DFT results

Compound; Symmetry; Functional; Remark; Result; experiment
Ba4CuNiTi2O12; #8; r²SCAN; the magnetic order is undecided; "maximum on-site magnetic moment 0.41 μB; magnetisation μ0M 0.04 T; E(lowest non-FM order) − E(FM) 0.0 meV per magnetic atom"; -
RbMnZnAs2; #119; r²SCAN; -; "maximum on-site magnetic moment 3.88 μB; magnetisation μ0M 0.38 T; magnitude of the spin polarisation of the Fermi-level density of states 100 %; E(lowest non-FM order) − E(FM) 39 meV per magnetic atom"; -
Ag16Cd7PdGe8S32; #1; r²SCANh; the magnetic order is undecided; "maximum on-site magnetic moment 0.91 μB; magnetisation μ0M 0.02 T"; -
Mn2Fe5O2N6; #160; r²SCAN; -; "maximum on-site magnetic moment 3.34 μB; magnetisation μ0M 0.00 T; magnitude of the spin polarisation of the Fermi-level density of states 0.00 %; E(lowest non-FM order) − E(FM) -366 meV per magnetic atom"; -
Ta6FeIr; Pm-3; r²SCAN; -; "maximum on-site magnetic moment 2.43 μB; magnetisation μ0M 0.00 T; magnitude of the spin polarisation of the Fermi-level density of states 0.00 %; E(lowest non-FM order) − E(FM) -158 meV per magnetic atom"; -
defect chalcopyrite MnGa2Se4; -; r²SCAN+rVV10; -; "maximum on-site magnetic moment 4.27 μB; magnetisation μ0M 0.00 T; E(lowest non-FM order) − E(FM) -9 meV per magnetic atom"; ordered moment = 4.8 μB (for Mn, neutron powder diffraction at 4.2 and 3 K)
BaLa6Al2ThN6; #38; r²SCAN; the magnetic order is undecided; "maximum on-site magnetic moment 0.08 μB; magnitude of the spin polarisation of the Fermi-level density of states 12 %"; -
LiCr4N5; #2; r²SCAN; -; "maximum on-site magnetic moment 2.17 μB; magnetisation μ0M 0.21 T; magnitude of the spin polarisation of the Fermi-level density of states 23 %; E(lowest non-FM order) − E(FM) -95 meV per magnetic atom"; -